DFT results

Compound; Space group; Case; Theory; Volume [Å³/atom]; experiment
tetragonal AlCu2Ag2; I4mm, tetragonal; -1.6% biaxial strain parallel to (001); PBEsol; 14.1; -
8H-SiC; P63mc; +1.6% biaxial strain in the (10-10) plane; EDIP (force field); 10.6; unstrained SiC (8-layer polytype, P63mc): volume 10.34 Å³/atom (diffraction)
monoclinic TiSi2O6; C2, monoclinic; -; PET-MAD-S 1.6 (machine-learned potential); 14.4; -
trigonal CoMnTe2; P-3m1, trigonal; -; RPBE; 22.2; -